Computed values

Task: estimate the DFT (PBEsol) result for normal spinel Mg2SnO4 [Fd-3m].
Answer: aggregate compressional wave velocity V_P 7.036 km/s, v_t (polycrystal) 3.703 km/s and Debye temperature derived from elastic moduli 549.6 K
Experiment gives Mg2SnO4 (Fd-3m) a longitudinal speed of sound of 6.83 km/s (spinel, polycrystal) and a transverse speed of sound of 3.91 km/s (spinel, polycrystal).

Q: What does DFT-LDA give for alpha-germanium?
A: The aggregate compressional wave velocity V_P is 5.153 km/s, the v_t (polycrystal) is 3.163 km/s and the Debye temperature derived from elastic moduli is 371.8 K.
When it is measured, the longitudinal speed of sound is 5.41 km/s, the transverse speed of sound is 3.2 km/s (cubic) and the Debye temperature is 374 K (compiled low-temperature limit).

Q: What does DFT (PBEsol) give for In5AlAs2P4 [Pmm2]?
A: The aggregate compressional wave velocity V_P is 4.779 km/s, the v_t (polycrystal) is 2.607 km/s and the Debye temperature derived from elastic moduli is 294.6 K.

Task: estimate the DFT (PBE) result for ordered In0.4Al0.6As0.8Sb0.2 [Cm].
Answer: aggregate compressional wave velocity V_P 4.665 km/s, v_t (polycrystal) 2.661 km/s and Debye temperature derived from elastic moduli 292.6 K